First-principles data

| formula | space group | system | method | remark | calculated lowest direct bandgap [eV] | measured |
|---|---|---|---|---|---|---|
| ZrSSe | C2/m | - | HSEsol | - | 1.113 | - |
| GaAlN2 | P3m1 | -1% biaxial strain in the (0001) plane | HSE06@PBE | - | 3.903 | - |
| cubic PbZrO3 | Pm-3m | - | HSEsol | - | 3.370 | - |
| AgI | F-43m | started as I-4m2 | SCAN | - | 1.672 | band gap 2.8 eV (zincblende) |
| Na2H2OS | Pm | - | HSE06@PBE | - | 4.185 | - |
| SnBiSbTe4 | - | free-standing 2D crystal, +2% in-plane uniaxial strain perpendicular to the shortest lattice vector | DFT-LDA | - | 0.826 | - |
| InGaN2 | R3m | -3.6% biaxial (0001) strain at constant perpendicular cell length | GGA-PBE | - | 0.212 | In0.5Ga0.5N (alloy, wurtzite, P63mc): band gap 1.75 eV (film, 295 K, optical absorption) |
| Tl2LaLuS4 | C2/m | - | r²SCAN | - | 2.038 | - |
| Cd4HfSnO8 | P2/m | - | HSE06@PBE | - | 2.406 | - |
| YSc3InN5 | R3m | - | AM05 | - | 1.208 | - |
| Li2TiWO6 | R3 | - | RPBE | - | 2.953 | - |
| Ge4S2SeTe | Pm | - | GW (G0W0@PBE) | - | 1.035 | - |
| Sc3InN4 | C2/m | (001) in-plane biaxial strain of -1% | DFT-LDA | - | 1.407 | - |
| La2AlLuO6 | Pm | (001) in-plane biaxial strain of +0.8% | GGA-PBE | - | 3.579 | - |
| lime (calcium oxide) | - | - | r2SCANh+D4+SOC | - | 5.468 | smallest direct gap 6.88 eV (NaCl type, single crystal, 2 K, direct gap at X point) |
| InAl2P2As | P3m1 | under +1.12% shear between [1-100] and [11-20] | GW (G0W0@PBE) | - | 1.353 | - |
| Na3OI | Pm-3m | +1.2% biaxial strain in the (001) plane | HSE06@PBE | - | 3.409 | - |
| cubic cesium germanium iodide | Pm-3m | - | GGA-PBEsol | - | 0.615 | CsGeI3 (R3m): band gap 1.6 eV |
| CaMg2Bi2 | P-3m1 | -1% uniaxial strain along [1-100] | r2SCAN0 | - | 2.137 | - |
| monoclinic InSe | C2/m | - | AM05 | - | 1.025 | InSe (rhombohedral, R3m): smallest direct gap 1.35 eV |
| YNbO2S2 | P-4m2 | - | WC | doubtful: the gap is so narrow that the bands may be crossed or inverted | 0.223 | - |
| Si2GeO6 | C2 | - | revPBE+D3(BJ) | - | 4.775 | - |
| hexagonal GST-147 | - | - | DFT-LDA | doubtful: the gap is so narrow that the bands may be crossed or inverted | 0.075 | - |
| LiNbO3-type ZnGeO3 | R3c | +1% biaxial strain in the (0001) plane | GGA-PBEsol | - | 1.542 | - |